First-principles data

[DD-RSH-CAM with spin-orbit coupling] Li2Ca2Sn2Te5 (P-3m1): theoretical lowest direct band-to-band transition energy minus band gap in DD-RSH-CAM = 0.00 eV
[r2SCAN+D4] ScGeSe3 (Cmc21), (010) surface: surface energy σ = 0.12 J m⁻²
[r2SCAN meta-GGA] Be2SiC2 (P63cm), (0001) surface (remark: may be polar): surface energy σ = 1.54 J m⁻²
[r2SCAN+U+rVV10] orthorhombic V₂Cu₂O₇ (Cmcm): K_0 = 76 GPa [experiment: V2Cu2O7 (phase not stated): bulk modulus = 64 GPa]
[r2SCAN meta-GGA] tetragonal Ru₁₃Ti₈Ge₇ (P4/nmm): K_0 = 229 GPa
[a learned potential, on slabs that it relaxed and DFT didn't] cubic Ga₃Ge₂As₃ (I2₁3): mean surface energy γ of the equilibrium morphology (slabs relaxed by ML force field, not by DFT) = 0.92 J m⁻², area fraction of the dominant facet family in the Wulff shape (MLIP-relaxed slabs, no DFT relaxation) = 72 %, Wulff shape flatness (MLIP-relaxed slabs, no DFT relaxation) = 1, Wulff shape elongation (MLIP-relaxed slabs, no DFT relaxation) = 1, equilibrium morphology sphericity (slabs optimised by ML potential, not by DFT) = 0.95
[r2SCAN meta-GGA] tetragonal GaFe₈ (I4/mmm): crystal density = 7.96 g/cm3, E_hull (compound itself excluded from the hull) = 18 meV/atom, cohesive energy (E_coh) = 4.50 eV per atom, density of states at the Fermi level = 0.54 per eV per atom
[r2SCAN meta-GGA] NiFe2O4 (I-42d): crystal density = 5.44 g/cm3, E_hull (compound itself excluded from the hull) = -46 meV/atom, cohesive energy (E_coh) = 5.19 eV per atom [experiment: NiFe2O4 (spinel, Fd-3m): density = 5.268 g/cm³]
[r2SCAN meta-GGA] ZnV2O6 (Pbcn): K_0 = 161 GPa [experiment: ZnV2O6 (monoclinic ambient phase, C2/m): bulk modulus = 129 GPa (300 K, high-pressure synchrotron powder XRD)]
[r2SCAN+rVV10] CsHf4ON5 (R-3m): modulus of rigidity = 45 GPa, Young's modulus of elasticity = 117 GPa
[r2SCAN meta-GGA] tetragonal ZnIr₂B₂ (I4/mmm): modulus of rigidity = 122 GPa, Young's modulus of elasticity = 314 GPa
[r2SCAN meta-GGA] orthorhombic Zn₄PS₂Br (Pmn2₁): volume = 21.4 Å3/atom